* Al4Ba in I4/mmm, tetragonal, biaxial ε∥ = +1.5%, (001) plane: RPBE density of electronic states g(E) within roughly 0.2 eV on either side of the Fermi level 0.280 states/eV per atom, strain energy per atom 3.130 meV/atom, average in-plane stress (σxx + σyy)/2 (tensile > 0) 1.307 GPa
* cubic perovskite SZO, at 5 GPa, starting from the Pm-3m structure: GW (G0W0 from LDA) calculated band gap 5.27 eV
* zincblende gallium(III) arsenide in F-43m, cubic, +6.75% shear deformation between [110] and [001]: optB88-vdW strain energy per atom 16.88 meV/atom, shear stress τ 3.326 GPa
* AuInSb2 in P3m1, trigonal: PBE cell volume per atom 33.5 Å³/atom
* ZrNi3Cs2F12 in R-3m, rhombohedral: PBE+U unit-cell edge length a 7.447 Å, lattice parameter c 19.19 Å
* Ti2PbBaO6 in Pmm2, orthorhombic: MS2 (remark: doubtful: it includes the strain energy of another functional's geometry) formation energy per atom -2.88 eV per atom
* ZnSn2O3 in C2/m, monoclinic: LDA cell volume per atom 15.6 Å³/atom
* ordered W0.5Mo0.5Pt in Pm, monoclinic, uniaxial strain ∥ [001]: +1.5%: PBE density of electronic states g(E) within roughly 0.2 eV on either side of the Fermi level 0.774 states/eV per atom
* Au2CuSn3 in C2/m, +1.5% biaxial strain in the (001) plane: LDA density of electronic states g(E) within roughly 0.4 eV on either side of the Fermi level 0.390 states/eV per atom
* MgAlCH in P4/mmm, tetragonal, uniaxial strain ∥ [110]: +0.75%: PBEsol (remark: without LO-TO splitting) maximum zone-center phonon frequency (no LO-TO splitting) 919 cm^-1
* forsterite (magnesium orthosilicate), at 5 GPa: PBE cell volume per atom 10.3 Å³/atom [experimental value: Mg2SiO4 (Pnma) at ambient pressure: volume = 10.34 Å³/atom (296 K, diffraction)]
* Pb2TiSnO6 in Pmm2, on the lattice of Ba2TiSnO6: PBE average nearest-neighbor distance ⟨dNN⟩ 2.076 Å, avg. NN distance at the Pb site (12 neighbors) 2.951 Å